Computed values

According to r2SCAN+U, MnRhGeO₆ (P4₂nm) has a shear modulus of 115 GPa, a Young's modulus of 299 GPa, a Poisson ratio of 0.30, a density of 6.22 g/cm³, a hydrostatic bulk modulus of 250 GPa and a universal anisotropy index of 1.8.
At the r²SCAN level, Mg₄Ni (I4/m) shows a shear modulus of 32.0 GPa, a Young's modulus of 79.3 GPa, a Poisson ratio of 0.24, a density of 2.79 g/cm³, a hydrostatic bulk modulus of 50.2 GPa and a universal anisotropy index of 3.5.
According to r²SCAN, Cu₃Zn₅ (P4/mmm) has a shear modulus of 37.6 GPa, a Young's modulus of 103 GPa, a Poisson ratio of 0.36, a density of 8.39 g/cm³, a hydrostatic bulk modulus of 124 GPa and a universal anisotropy index of 14.
At the r2SCAN+U level, LuTiO₃ (Cc) shows a shear modulus of 82.3 GPa, a Young's modulus of 212 GPa, a Poisson ratio of 0.29, a density of 7.36 g/cm³, a hydrostatic bulk modulus of 165 GPa and a universal anisotropy index of 0.17.
At the r²SCAN level, Na₆Be₈O₁₁ (P1̄) shows a shear modulus of 38.8 GPa, a Young's modulus of 99.1 GPa, a Poisson ratio of 0.28, a density of 2.50 g/cm³, a hydrostatic bulk modulus of 68.5 GPa and a universal anisotropy index of 3.1.
At the r²SCAN level, PtAg8 (I4/mmm) shows a shear modulus of 35.6 GPa, a Young's modulus of 96.9 GPa, a Poisson ratio of 0.36, a density of 11.5 g/cm³, a hydrostatic bulk modulus of 117 GPa and a universal anisotropy index of 1.2.
According to r²SCAN, CaS₃O₁₀ (P2₁/c) has a shear modulus of 19.5 GPa, a Young's modulus of 48.4 GPa, a Poisson ratio of 0.24, a density of 2.55 g/cm³, a hydrostatic bulk modulus of 31.0 GPa and a universal anisotropy index of 0.47.
At the r²SCAN level, AgInW₂O₈ (C2/c) shows a shear modulus of 42.3 GPa, a Young's modulus of 115 GPa, a Poisson ratio of 0.35, a density of 7.96 g/cm³, a hydrostatic bulk modulus of 128 GPa and a universal anisotropy index of 1.3.
At the r²SCAN level, In₂S₃ (C2/m) shows a shear modulus of 22.4 GPa, a Young's modulus of 59.8 GPa, a Poisson ratio of 0.34, a density of 4.52 g/cm³, a hydrostatic bulk modulus of 60.2 GPa and a universal anisotropy index of 1.6. Experiment gives In2S3 (I41/amd) a bulk modulus of 57 GPa (powder, 300 K, synchrotron X-ray diffraction in a diamond anvil cell). Experiment gives In2S3 (β, I41/amd) a density of 4.613 g/cm³ (single crystal).
According to r²SCAN, PdPtSi (P6̄2m) has a shear modulus of 55.2 GPa, a Young's modulus of 152 GPa, a Poisson ratio of 0.38, a density of 12.7 g/cm³, a hydrostatic bulk modulus of 208 GPa and a universal anisotropy index of 1.2.
At the r²SCAN level, La₉In₃O₂ (P3̄m1) shows a shear modulus of 27.4 GPa, a Young's modulus of 69.6 GPa, a Poisson ratio of 0.27, a density of 6.70 g/cm³, a hydrostatic bulk modulus of 50.9 GPa and a universal anisotropy index of 0.04.
According to r²SCAN, La₃IrGa₃Ge₂ (P6̄2m) has a shear modulus of 41.0 GPa, a Young's modulus of 105 GPa, a Poisson ratio of 0.28, a density of 7.92 g/cm³, a hydrostatic bulk modulus of 77.0 GPa and a universal anisotropy index of 1.2.
According to r²SCAN, ScRu6Ga5 (Cmmm) has a shear modulus of 96.4 GPa, a Young's modulus of 250 GPa, a Poisson ratio of 0.30, a density of 9.93 g/cm³, a hydrostatic bulk modulus of 204 GPa and a universal anisotropy index of 0.15.
According to r²SCAN, YMg3Ag2 (P6/mmm) has a shear modulus of 29.3 GPa, a Young's modulus of 75.4 GPa, a Poisson ratio of 0.29, a density of 4.83 g/cm³, a hydrostatic bulk modulus of 57.9 GPa and a universal anisotropy index of 0.17.
According to r²SCAN, Ca₂PF (Pmmn) has a shear modulus of 34.8 GPa, a Young's modulus of 87.4 GPa, a Poisson ratio of 0.26, a density of 2.55 g/cm³, a hydrostatic bulk modulus of 59.3 GPa and a universal anisotropy index of 0.27.
At the r²SCAN level, K₂Zn(H₂P₂O₇)₂·2H₂O (P1̄) shows a shear modulus of 13.6 GPa, a Young's modulus of 34.6 GPa, a Poisson ratio of 0.27, a density of 2.48 g/cm³, a hydrostatic bulk modulus of 23.9 GPa and a universal anisotropy index of 1.9.